Calculations on Si2BAs in I-42d with DFT (r2SCAN) yield a bulk elastic modulus of 113 GPa.
With DFT (r2SCAN), we obtain for Sc5As4Te in Immm a bulk elastic modulus of 86 GPa.
Calculations on intermetallic ScHfRh2 in I4/mmm with DFT (r2SCAN) yield a bulk elastic modulus of 169 GPa.
Calculations on the zirconium tin nitride Zr2SnN in P63/mmc with DFT (r2SCAN) yield a bulk elastic modulus of 148 GPa.
Calculations on the osmium boride Os7B3 in P63mc with DFT (r2SCAN) yield a bulk elastic modulus of 366 GPa.
Calculations on AcHf2N3 in P-3m1 with DFT (r2SCAN) yield a bulk elastic modulus of 188 GPa.
Calculations on sarcopside Fe3(PO4)2 with r²SCAN+U yield a bulk elastic modulus of 98 GPa.
With DFT (r2SCAN), we obtain for the potassium sodium indium antimonide K2NaInSb2 in Cmce a bulk elastic modulus of 21 GPa.
Calculations on the strontium bismuth oxide Sr7Bi3O2 in I4/mmm with DFT (r2SCAN) yield a bulk elastic modulus of 37 GPa.
With r²SCAN+rVV10, we obtain for LaYTe3 in Cmcm a bulk elastic modulus of 53 GPa.
Calculations on the potassium cadmium oxide K4CdO3 in Cc with DFT (r2SCAN) yield a bulk elastic modulus of 29 GPa.
With DFT (r2SCAN), we obtain for GdZnIn2 in C2/m a bulk elastic modulus of 62 GPa.
Calculations on the magnesium cadmium oxide Mg3CdO4 in Pmn21 with DFT (r2SCAN) yield a bulk elastic modulus of 120 GPa.
Calculations on Ba2ZnS3 in Pnma with DFT (r2SCAN) yield a bulk elastic modulus of 47 GPa.
Calculations on the palladium germanide Pd25Ge9 in P-3 with r²SCAN+rVV10 yield a bulk elastic modulus of 180 GPa.
With DFT (r2SCAN), we obtain for Ba3ZnO4 in P21/m a bulk elastic modulus of 77 GPa.
Calculations on EuB2S4 in P21/c with DFT (r2SCAN) yield a bulk elastic modulus of 52 GPa.
Calculations on intermetallic Cu2Ag7 in I4/mmm with DFT (r2SCAN) yield a bulk elastic modulus of 112 GPa.
With DFT (r2SCAN), we obtain for CaRhSn2 in Cmcm a bulk elastic modulus of 75 GPa.
With DFT (r2SCAN), we obtain for the strontium nickel fluoride SrNi2F6 in P-31m a bulk elastic modulus of 80 GPa.
Calculations on intermetallic TiWAu in P4/nmm with DFT (r2SCAN) yield a bulk elastic modulus of 203 GPa.
Calculations on the gadolinium gold telluride GdAuTe2 in P-421m with DFT (r2SCAN) yield a bulk elastic modulus of 46 GPa.
With DFT (r2SCAN), we obtain for aragonite CaCO3 a bulk elastic modulus of 77 GPa. Experimentally, it has a bulk modulus of 66.5 GPa (high-pressure X-ray diffraction).
Calculations on the manganese germanide Mn8Ge in Fmmm with r²SCAN+rVV10 yield a bulk elastic modulus of 71 GPa.
Calculations on Sc2BiSe in I41/amd with DFT (r2SCAN) yield a bulk elastic modulus of 73 GPa.
Calculations on zircon-type ScAsO4 in I41/amd with r²SCAN+rVV10 yield a bulk elastic modulus of 168 GPa.
Calculations on Sc5GeTe4 in C2/m with r²SCAN+rVV10 yield a bulk elastic modulus of 69 GPa.
Calculations on the hafnium vanadium carbide Hf2V2C3 in C2/m with DFT (r2SCAN) yield a bulk elastic modulus of 215 GPa.
With r²SCAN+U+rVV10, we obtain for the lithium cobalt oxide Li2Co3O6 in Cc a bulk elastic modulus of 128 GPa.
With DFT (r2SCAN), we obtain for intermetallic TiNb4Mo3 in Pmmm a bulk elastic modulus of 200 GPa.
With DFT (r2SCAN), we obtain for AgInGeSe4 in I-4 a bulk elastic modulus of 33 GPa.
With DFT (r2SCAN), we obtain for Nb2BN in Cmcm a bulk elastic modulus of 299 GPa.